DFT results

crystal; symmetry; case; functional; remark; result; experiment
rock-salt PbSe; Fm-3m; -; WC; -; bulk elastic modulus 55 GPa; bulk modulus 54.1 GPa (298 K)
HgInGaTe4; Aem2; -; WC; doubtful: it includes the strain energy of another functional's geometry; ΔHf -0.25 eV atom⁻¹; -
AsAu3ClCs; P3m1, no. 156; -; PET-MAD-S 1.6+D3(BJ) (machine-learned potential); doubtful: it relaxed to a cell whose proportions differ from the given one's by over 8%; bulk elastic modulus 21 GPa; -
O6SbSrTa; F-43m, no. 216; -; LDA+U; doubtful; hole conductivity effective mass (directional harmonic mean) 1.380 m_0; -
NaO6Sn2Sr; Cmmm, no. 65; -; LDA; -; ΔHf -2.11 eV atom⁻¹; -
ordered Mg0.5Zn0.5O; R-3m, no. 166; +2% uniaxial strain along [1-100]; HSE06@PBE; -; calculated direct band gap 4.718 eV; Mg0.5Zn0.5O (alloy, P63mc): band gap 4.5 eV (film)
FeLa2O6Ti; R-3, no. 148; -; PBEsol; -; ΔHf -2.99 eV atom⁻¹; -
AlP; R-3m, no. 166; -; PBE; -; calculated band-gap energy 0.00 eV; AlP (phase not stated): band gap 2.5 eV (indirect, at low temperature)